Computed values

[revTPSS] Ba2LaRuO6 (space group R-3) (remark: not the ground state): maximum spin magnetic moment on a single atom = 2.020 μB [measured: Ba2LaRuO6 (P-1): ordered moment 1.96 μB (powder, for Ru, neutron diffraction)]
[DFT (PBEsol)] GaAl5P6 (space group #115), V_{P}^{×} defect (site 2 of 3), 48-atom supercell: maximum spin magnetic moment on a single atom = 0.067 μB
[DFT (PBEsol)] NaTbS2 (space group #166), (11-20) surface, d_slab = 7.9 Å: maximum spin magnetic moment on a single atom = 5.868 μB
[HSE06 hybrid DFT] Fe2CoNi (space group #160), (11-20) surface, d_slab = 4.9 Å: maximum spin magnetic moment on a single atom = 3.323 μB
[DFT (PBEsol)] Fr4IrO4 (space group #12) (remark: not the ground state; doubtful): maximum spin magnetic moment on a single atom = 1.263 μB
[DFT (PBEsol)] SrRuPb2O6 (space group #14), (001) surface, d_slab = 4.1 Å: maximum spin magnetic moment on a single atom = 0.000 μB
[r2SCAN meta-GGA] V2Ni9Ga (space group #123) (remark: doubtful): maximum spin magnetic moment on a single atom = 0.477 μB
[vdW-DF-cx] LiFeSn2O6 (space group #15) (remark: not the ground state): maximum spin magnetic moment on a single atom = 4.020 μB